Computed values

We ran DFT-r2SCAN on Ge2MoN4 [R3m] and found that its shear modulus G is 62 GPa and its E is 151 GPa.
We ran r²SCAN+rVV10 on hexagonal Ba5 Pb3 [P63/mcm] and found that its volume is 45.1 A^3/atom.
When monoclinic Ag2 F3 Nb3 O7(010) [Cc] is calculated with HSE06, with the vacuum from r²SCAN+rVV10, the EA (HSE06, most stable surface) is 4.83 eV.
When tetragonal Ag1 H3 Hf1 Zr1 [P4/nmm] is calculated with DFT-r2SCAN, the bulk modulus K is 137 GPa.
When the (310) surface of Sc3Rh5B2 [P4/mbm] is calculated with DFT-r2SCAN, the surface energy per unit area is 2.30 J/m².
When Ti27CuC26 [Fm-3m] (no spin) is calculated with DFT-r2SCAN, the formation energy from the elements is -0.91 eV atom⁻¹.
When rhombohedral C2 Ti1 Zr1 [R-3m] is calculated with DFT (LDA), the net spin moment is 0.00 μB/atom.
When rhombohedral C1 Ca1 O4 Pa2(10-11) [R-3m] is calculated with DFT-r2SCAN, the surface energy per unit area is 0.85 J/m².
When Ca3GeSe2S2 [P31] is calculated with r²SCAN+rVV10, the ionisation energy of a hydrogen-like donor is 20.8 meV, the effective donor Bohr radius a_D is 26.1 Å and the static dielectric constant for point-charge screening is 13.1.
When orthorhombic Mn2 Os3 Si1 [Cmcm] is calculated with DFT-r2SCAN, the density is 14.98 g/cc, the E_compound − E_competing phases is 6 meV atom⁻¹, the energy of cohesion is 6.12 eV atom⁻¹ and the D(E_F) is 0.33 per eV per atom.
We ran DFT-r2SCAN on triclinic H3 K3 S2 Se1 [P-1] and found that its net spin moment is 0.00 μB/atom.
When the (11-20) surface of BaPbScTaO6 [R3m] is calculated with DFT-r2SCAN, the surface energy per unit area is 1.17 J/m².
When AuTi2(PO4)3 [R-3c] is calculated with DFT-HSE06, the net spin moment is 0.00 μB/atom.
We ran DFT-r2SCAN on the (001) surface of Ir2Au2Be3 [I4/mmm] (remark: on (001), next to Au) and found that its r2SCAN activation energy for H2O dissociation from the gas phase is 1.01 eV, its dissociation barrier of adsorbed H2O (r2SCAN) is 1.31 eV, its energy of the H2O dissociation transition state with the r2SCAN functional is 1.01 eV and its E_FS(H2O dissociation, adjacent fragments, r²SCAN) is 0.28 eV.
When tetragonal Cr1 Mn4 Si2 [P4/nmm] is calculated with DFT-r2SCAN, the volume is 12.9 A^3/atom.
We ran DFT-r2SCAN on cubic C7 Lu6 Nb2 [Fm-3m] and found that its largest local moment is 0.03 Bohr magnetons, its magnetic polarization J is 0.05 T and its absolute DOS spin polarization at E_F is 51 %.
When trigonal Ir2 Ni1 O6(20-21) [P321] is calculated with DFT-r2SCAN, the surface energy per unit area is 1.74 J/m².
When trigonal Be1 Ca7 Mn8 O48 Te8 [P3] is calculated with r²SCAN+U, the volume is 12.4 A^3/atom.
We ran HSE06 with spin-orbit coupling where it matters, over all directions on orthorhombic magnesium metastannate (MgSnO3) [Ibca] and found that its electron band mass is 0.31 m0.
When NaSn2As2 [R-3m] is calculated with DFT-r2SCAN, the volume is 26.0 A^3/atom. In the lab, NaSn2As2 (R-3m) shows a volume of 25.55 Å³/atom (diffraction).
We ran r²SCAN+rVV10 on LiCd2Al5Te10 [P1] and found that its bulk modulus K is 32 GPa.
When monoclinic In2 Se5 [C2/m] is calculated with r²SCAN+rVV10, the shear modulus G is 13 GPa and the E is 33 GPa.
When tetragonal Bi1 Ca2 Cs2 Sb1 [P4mm] is calculated with r²SCAN+rVV10, the bulk modulus K is 19 GPa.
We ran r²SCAN+U on a neutral O vacancy in Mg2HfTiO6 [Ibca] and found that its vacancy-induced change in total magnetic moment is 2 Bohr magnetons.
When Sr20TiO21 [P-3] is calculated with DFT-r2SCAN, the volume is 16.8 A^3/atom.
We ran r²SCAN+rVV10 on orthorhombic palladium diarsenide (PdAs2) [Pnnm] and found that its bulk modulus K is 124 GPa.
When hexagonal Ba2 Ru1 Sn3 [P-62m] is calculated with DFT-r2SCAN, the volume is 31.9 A^3/atom.
When tetragonal germanium ditelluride (GeTe2) [I-42d] is calculated with r²SCAN+rVV10, the formation energy from the elements is -0.02 eV atom⁻¹.
When rock salt scandium monobismuthide [Fm-3m] is calculated with r²SCAN+rVV10, the bulk modulus K is 66 GPa.
When triclinic La8 O32 Pt1 Ta6 U1(100) [P1] is calculated with DFT-r2SCAN, the surface energy per unit area is 1.05 J/m².
When L12 ErPt3(111) is calculated with RPBE, the RPBE molecular adsorption energy of CO2 is -0.51 eV.
When Rh5Al3 [Cmmm] is calculated with DFT-r2SCAN, the calculated band gap E_g is 0.00 eV.